Benchmark for Ta (Pm-3n)

### Lattice constant a
| source | value | notes |
|---|---|---|
| DFT-PBE | 5.311 Å | calculated |
| DFT-r2SCAN | 5.293 Å | calculated |
| DFT-PBEsol | 5.255 Å | calculated |
| expt. | 5.295 Å | A15 (beta-W type), 293 K, powder X-ray diffraction |
| expt. | 5.281 Å | A15 (beta-W type), 85 K, powder X-ray diffraction |